Simulation summary

DFT (PBEsol) predicts that tetragonal IrCu4Al5 in P4/mmm, #123 has a min. optical phonon freq. at Γ (imag. as negative) of 63.84 1/cm.

DFT (PBEsol) predicts that hexagonal ScIn3C3 in P63/mmc, #194 has a Debye temperature ΘD from the average sound velocity of 444.8 K.

DFT-LDA gives hexagonal PtNi3SiGe in P-6m2, #187 an average DOS within approximately ±0.2 eV of the Fermi level of 0.564 states/eV per atom.

Measurements on VN (Fm-3m) find a volume of 8.82 Å³/atom (293 K, diffraction). optB86b-vdW predicts that tetragonal vanadium(III) nitride in I41md, #109 has a volume per atom of 8.5 Å^3/atom.

DFT-LDA gives SrBi2S6 in P-31m a calculated Eg of 0.00 eV.

DFT (PBEsol) gives tetragonal CuGaBr4 in I-4, #82 a VRH shear modulus G of 6.53 GPa, a polycrystalline Young's modulus (Hill) of 15.64 GPa, an elastic tensor component C11 of 13.47 GPa, an elastic tensor component C12 of 1.81 GPa and an elastic tensor component C13 of 8.86 GPa.

PET-MAD-S 1.6 (machine-learned potential) predicts that orthorhombic Cu2CoS3 in Pmmn, #59 (+1% axial strain in the [001] direction) has a volume per atom of 17.4 Å^3/atom.

DFT (PBEsol) gives trigonal Ca2ZnO3 in P-3m1, #164 a min. optical phonon freq. at Γ (imag. as negative) of 89.08 1/cm, an orientationally averaged electronic relative permittivity εr,∞ of 4.305, a directionally averaged long-wavelength refractive index of 2.075 and a birefringence (ne − no) of -0.044.